HSE06 run on cubic lithium bismuthide in No. 225 finished: theoretical minimum direct band gap = 1.56 eV, bandgap calculated with spin–orbit coupling (SOC) = 0.20 eV, theoretical minimum direct band gap with spin-orbit coupling = 0.97 eV [observed: band gap = 0.7 eV (thermal gap)]
HSE06 run on CdI2-type platinum dioxide finished: theoretical E_g = 2.97 eV [observed: PtO2 (P-3m1): band gap = 1.8 eV (nanostructure, quoted from Jin et al.)]
r2SCAN+U run on Co₂ZrGe₄O₁₂ in No. 125 finished: Zr NQCC (absolute value) = 37.2 MHz, maximum zirconium nuclear quadrupole resonance (NQR) frequency = 11.2 MHz, germanium electric field gradient (V_zz) = -8.09 ×10²¹ V/m², η_Q(Ge) = 0.35, Ge NQCC (absolute value) = 38.3 MHz, maximum germanium nuclear quadrupole resonance (NQR) frequency = 6.33 MHz
r2SCAN+rVV10 run on SnTe₂Se₆ in No. 12 finished: C11 = 39.1 GPa, C12 = 21.4 GPa, C13 = 25.6 GPa, C22 = 91.2 GPa, C23 = 18.3 GPa, C33 = 48.4 GPa
r2SCAN run on La₂Au₃InGe₄ in No. 115 finished: mean Bader basin volume V_Bader of La = 23.2 Å3, mean Bader basin volume V_Bader of Au = 24.5 Å3, mean Bader basin volume V_Bader of In = 21.1 Å3, mean Bader basin volume V_Bader of Ge = 19.3 Å3
r2SCAN+rVV10 run on SeF in No. 1 finished: number of electrons in occupied 4p states per Se atom = 3.3, DOS-weighted average of E − E_VBM over occupied Se 4p states = -3.08 eV, number of electrons in occupied 2p states per F atom = 5.3, DOS-weighted average of E − E_VBM over occupied F 2p states = -5.01 eV
r2SCAN run on Mg3Pd2Au3 in Pmmm finished: avg. Im ε_inter for λ from 800 to 2500 nm = 30
r2SCAN run on Ba(BF4)2 in R-3m finished: mean Bader basin volume V_Bader of Ba = 23.2 Å3, mean Bader basin volume V_Bader of B = 1.0 Å3, mean Bader basin volume V_Bader of F = 14.1 Å3